BiInWSe5 (space group #147)
functional: r²SCAN+rVV10
magnetic moment per atom: 0.0 μB per atom

CdSnSb2 (space group P3m1)
functional: r²SCAN+rVV10
volume per atom: 35 Å³ per atom

V2Pd3Au (space group #8)
functional: DFT (r2SCAN)
largest atom-resolved magnetic moment: 1.76 Bohr magnetons
magnetization: 0.00 T
abs(P(E_F)): 0.00 %

YInHfTe5 (space group #14)
functional: r²SCAN+rVV10
magnetic moment per atom: 0.0 μB per atom

SrTiNb2N5 (space group #63)
functional: DFT (r2SCAN)
volume per atom: 12 Å³ per atom

Zn3RuO5 (space group #51)
functional: r²SCAN+U
calculated band gap: 1.6 eV

ordered Zr0.5Ti0.5O2 (space group #14)
functional: DFT (r2SCAN)
bulk modulus B: 142 GPa
experimental value: Zr0.5Ti0.5O2 (columbite-type (alpha-PbO2), disordered cations, Pbcn): bulk modulus = 144 GPa (ceramic, 300 K, high-pressure x-ray diffraction)

Ba3O2(O2) (space group #12)
functional: DFT (r2SCAN)
ρ_calc: 5.84 g/cm^3
E_compound − E_competing phases: 11 meV per atom
atomization energy per atom: 4.96 eV atom⁻¹

Nb4Ge3 (space group #23)
functional: DFT (r2SCAN)
formation energy from the elements: -0.4 eV atom⁻¹

Cr3BC (space group #62)
functional: DFT (r2SCAN)
largest atom-resolved magnetic moment: 1.37 Bohr magnetons
magnetization: 0.00 T
abs(P(E_F)): 0.00 %

orthorhombic tellurium hexafluoride
functional: diffusion Monte Carlo on cohesion (with LDA's fixed nodes, against r²SCAN+rVV10)
DMC correction to the cohesive energy: -0.37 eV atom⁻¹

Be2(BO3)(NO3) (space group #1)
functional: hybrid DFT (HSE06)
calculated minimum direct band gap: 5.81 eV

Pd2O(SO4) (space group #12)
functional: r²SCAN+rVV10
magnetic moment per atom: 0.0 μB per atom

RuPoBr6 (space group #2)
functional: HSE06+D3
remark: the magnetic order is undecided
largest atom-resolved magnetic moment: 0.75 Bohr magnetons
magnetization: 0.00 T

KNiSb (space group #63)
functional: DFT (r2SCAN)
modulus of rigidity (G): 15 GPa
elastic modulus (E): 37 GPa

Sc2CS (space group #166)
functional: hybrid DFT (HSE06)
calculated minimum direct band gap: 1.08 eV

(BF3)(PF3) (space group #14)
functional: r²SCAN+rVV10
formation energy from the elements: -2.8 eV atom⁻¹

Hg5GaP2O (space group #29)
functional: r²SCAN+rVV10
magnetic moment per atom: 0.0 μB per atom

LuCuO3 (space group #185), (11-20) slab
functional: r²SCAN+U
specific surface energy: 0.8 J m-2

Cr3Pt4Ga (space group P4/mmm)
functional: DFT (r2SCAN)
volume per atom: 15 Å³ per atom

Mg2VO3 (space group P-3m1)
functional: r²SCAN+U
largest atom-resolved magnetic moment: 2.18 Bohr magnetons
magnetization: 0.00 T
energetic preference for ferromagnetism over the lowest-lying alternative ordering: -272 meV per magnetic atom

SrNbO2 (space group #139)
functional: DFT (r2SCAN)
magnetization: 0.00 T
abs(P(E_F)): 0.00 %
energetic preference for ferromagnetism over the lowest-lying alternative ordering: -7 meV per magnetic atom

tricobalt boride (space group #62)
functional: DFT (r2SCAN)
ρ_calc: 8.43 g/cm^3
E_compound − E_competing phases: 36 meV per atom
atomization energy per atom: 5.20 eV atom⁻¹
N(E_F): 0.78 per eV per atom
experimental value: density = 8.131 g/cm³ (X-ray)

titanium beryllide (space group #139)
functional: DFT (r2SCAN)
volume per atom: 9 Å³ per atom